When BCT-zinc monoxide is calculated with DFT-HSE06, the calculated energy gap is 2.5 eV. In experiments on ZnO (P63mc), the band gap is 3.37 eV (powder, 10 K, photoluminescence). We ran r2SCAN+SOC on A15 V3Sn (-0.5% biaxial strain in the (001) plane) and found that its atomic volume is 15 Å^3/atom. Measurements on unstrained V3Sn (Pm-3n) find a volume of 15.35 Å³/atom (diffraction). When ordered Ta0.75Nb0.25W1.5Mo0.5 in Immm, no. 71 is calculated with LDA (VWN), the density of states N(E) averaged over approximately E_F ± 0.4 eV is 0.488 states/eV per atom. When HfZrSe2Te2 in C2/m (-1.6% biaxial strain in the (100) plane) is calculated with rev-vdW-DF2, the calculated energy gap is 0.0 eV. We ran DFT-HSE06 on wurtzite GaAs in P63mc (+2.25% shear strain between [0001] and [11-20]) and found that its mean nearest-neighbour distance is 2.452 Å, its shortest Ga–neighbor distance in the first coordination shell is 2.452 Å and its longest center-to-vertex distance in the Ga coordination polyhedron is 2.469 Å. We ran r2SCAN+rVV10 on PtIrSi in P4/nmm, no. 129 and found that its ΔH_f is -0.5 eV atom⁻¹. When NaRhS2 in P-3m1 is calculated with SevenNet-0 (machine-learned potential) (remark: without LO-TO splitting), the top zone-centre optical mode is 296 cm^-1. When PtGe3Se4Te4 in Cm is calculated with rVV10, the ΔH_f is -0.1 eV atom⁻¹.